DFT results

Formula & Symmetry & Case & Functional & Remark & Result & experimental value \\
\hline
Mo$_{4}$Se$_{5}$Te$_{3}$ & P3m1, trigonal & - & r2SCAN+rVV10+SOC & - & theoretical smallest direct gap 0.371 eV & - \\
gold copper gallium oxide (AuCuGa$_{2}$O$_{4}$) & P-6m2, hexagonal & at 4 GPa & PBEsol & - & volume 11.2 Å³ per atom & - \\
KAuBr2 & P63/mmc & on the lattice of KAuCl2 & HISS+SOC & - & theoretical smallest direct gap 4.855 eV & - \\
Pb$_{2}$Fe$_{2}$OS$_{2}$F$_{2}$ & I4/mmm, tetragonal & - & r2SCAN & - & density 7.213 g/cm³; mean distance to the nearest neighbour 2.365 Å; lattice constant a 3.993 Å; lattice constant c 18.60 Å; mean distance from the Pb site to its 4 nearest neighbours 2.518 Å & - \\
ilmenite NiTiO3 & R-3 & +1.5% uniaxial strain along [1-100] & PBEsol & not the ground state & volume 9.8 Å³ per atom & unstrained NiTiO3 (R-3): volume 10.11 Å³/atom (diffraction) \\
In$_{4}$Se$_{3}$S$_{2}$ & C2/m, monoclinic & - & PBEsol & - & elastic Debye temperature 238.0 K & - \\
In4GaSb5 & I-4 & - & HSE06 & - & formation energy -0.23 eV per atom & - \\
indium gallium aluminum nitride (InGa$_{3}$AlN$_{5}$) & R3m, rhombohedral & under biaxial strain of +1.6% in the (0001) plane, other dimensions fixed & r2SCAN & without LO-TO splitting & highest zone-center phonon frequency 765 cm⁻¹ & - \\